{"formula": "zinc-blende InAs", "sg": "F-43m", "case": "+2% uniaxial strain along [111]", "xc": "PBEsol", "lowest zone-center optical phonon frequency (negative if imaginary) [cm⁻¹]": 204.6}
{"formula": "CdMg₂O₆Zn₃", "sg": "Cm, No. 8", "case": "uniaxial [001] strain of -2.25%, laterally clamped", "xc": "r2SCAN", "lowest zone-center optical phonon frequency (negative if imaginary) [cm⁻¹]": 58.73, "relative permittivity εr (electronic contribution, averaged over directions)": 3.856, "long-wavelength index of refraction (isotropic average)": 1.964}
{"formula": "NaSb", "sg": "P4/mmm, No. 123", "xc": "PET-MAD-S 1.6 (machine-learned potential)", "lowest zone-center optical phonon frequency (negative if imaginary) [cm⁻¹]": 119.5}
{"formula": "Al₅PtRh₄", "sg": "P4/m, No. 83", "xc": "PET-OMat-S (machine-learned potential)", "lowest zone-center optical phonon frequency (negative if imaginary) [cm⁻¹]": 92.15}
{"formula": "rock-salt tin monosulfide", "sg": "Fm-3m, No. 225", "case": "(001) plane strained biaxially by +2%", "xc": "PBEsol", "lowest zone-center optical phonon frequency (negative if imaginary) [cm⁻¹]": -38.46}
{"formula": "AsBiGaIn", "sg": "Pmm2, No. 25", "xc": "PBE", "remark": "doubtful: differences from other cells or methods may come from unequal k-meshes, smearings or other settings", "lowest zone-center optical phonon frequency (negative if imaginary) [cm⁻¹]": 30.77}
{"formula": "AgCuS", "sg": "Cmcm", "case": "+3% biaxial strain in the (001) plane", "xc": "PBEsol", "remark": "doubtful: it relaxed to a cell whose proportions differ from the given one's by over 8%", "lowest zone-center optical phonon frequency (negative if imaginary) [cm⁻¹]": 28.27}
{"formula": "Al₂As₃In", "sg": "P3m1, No. 156", "case": "+2.4% uniaxial strain parallel to [0001]", "xc": "LDA", "lowest zone-center optical phonon frequency (negative if imaginary) [cm⁻¹]": 49.25}
{"formula": "In₂SSe", "case": "2D sheet", "xc": "PBE", "lowest zone-center optical phonon frequency (negative if imaginary) [cm⁻¹]": 22.78}
{"formula": "V3AlO6", "sg": "R3", "xc": "MACE-MPA-0 (machine-learned potential)", "lowest zone-center optical phonon frequency (negative if imaginary) [cm⁻¹]": -55.60}
{"formula": "Al₂Mo", "sg": "I4/mmm, No. 139", "xc": "PBE", "lowest zone-center optical phonon frequency (negative if imaginary) [cm⁻¹]": 241.6}
{"formula": "MgZnSe2", "sg": "P63mc", "case": "+3.6% biaxial strain in the (0001) plane", "xc": "PET-OMat-S+D3(BJ) (machine-learned potential)", "lowest zone-center optical phonon frequency (negative if imaginary) [cm⁻¹]": 35.40}
{"formula": "PbF₂ (lead fluoride)", "sg": "Fm-3m, No. 225", "observed": "electronic permittivity 2.9 (fluorite, approximate value), refractive index 1.7611 (at 632.8 nm, 293 K, prism refractometer)", "xc": "PBE", "lowest zone-center optical phonon frequency (negative if imaginary) [cm⁻¹]": 95.00, "relative permittivity εr (electronic contribution, averaged over directions)": 3.283, "long-wavelength index of refraction (isotropic average)": 1.812, "birefringence Δn (ne − no)": 0.000}
{"formula": "Cr₃Ge₂Mo₃", "sg": "R32, No. 155", "xc": "PET-OMat-S (machine-learned potential)", "lowest zone-center optical phonon frequency (negative if imaginary) [cm⁻¹]": 139.1}
{"formula": "NiWO4", "sg": "P2/c", "case": "+3% uniaxial strain along [100]", "xc": "SevenNet-l3i5 (machine-learned potential)", "remark": "not the ground state", "lowest zone-center optical phonon frequency (negative if imaginary) [cm⁻¹]": 92.76}
{"formula": "Mg₂SiO₄ (magnesium orthosilicate)", "sg": "P-3m1, No. 164", "case": "(10-10) plane strained biaxially by +1.5%", "xc": "rigid-ion Morse (force field)", "lowest zone-center optical phonon frequency (negative if imaginary) [cm⁻¹]": 101.0}